Y$_{2}$SiGeO$_{7}$ (Cm); PBEsol; mean electron effective mass 0.47 m_e
baddeleyite (zirconia), (100) plane strained biaxially by -0.8%; PBE; volume 11.9 Å³/atom; vs expt.: unstrained ZrO2 (P21/c): volume 11.73 Å³/atom (298 K, diffraction)
ordered Hf$_{0.6}$Ti$_{0.4}$N (R$\bar{3}$m), (0001) plane strained biaxially by -0.75%; PBE; calculated band gap 0.00 eV
bismoclite (bismuth oxychloride), ε_[001] = +2%, uniaxial; GW (G0W0 from PBE); calculated smallest direct gap 3.925 eV; vs expt.: unstrained BiOCl (P4/nmm): smallest direct gap 3.5 eV (298 K, optical absorption)
Sb (Pm-3m); PBE; volume 30.0 Å³/atom; vs expt.: volume 31.55 Å³/atom (diffraction)
ε-iron monosilicide; HSE06 (remark: doubtful: the step to a band edge, which was taken from another method's bands, may not hold here); calculated smallest direct gap 1.452 eV; vs expt.: smallest direct gap 0.07 eV (cubic FeSi (B20), single crystal, 7 K, spectroscopic ellipsometry)
lead zirconate (PbZrO$_{3}$) (P4mm); HSE06@PBE; calculated band gap 3.15 eV
WMoS4, sheet; HSE06; ionization energy 6.22 eV
ordered Sn$_{0.75}$Ge$_{0.25}$O$_{2}$ (Cmmm), ε_[010] = -1%, uniaxial; PET-OMAD-S (machine-learned potential); energy relative to the unstrained cell 1.291 meV/atom; uniaxial stress, positive in tension -3.644 GPa
SrClI (F$\bar{4}$3m); PBEsol; calculated smallest direct gap 4.091 eV
HfPbBa$_{2}$O$_{6}$ (P4/mmm); PBEsol; volume 14.9 Å³/atom
ordered In$_{0.5}$Ga$_{0.5}$N (P3m1), (0001) plane strained biaxially by +1.5%; HSE06@PBE; calculated band gap 1.45 eV; vs expt.: In0.5Ga0.5N (alloy, wurtzite, P63mc): band gap 1.75 eV (film, 295 K, optical absorption)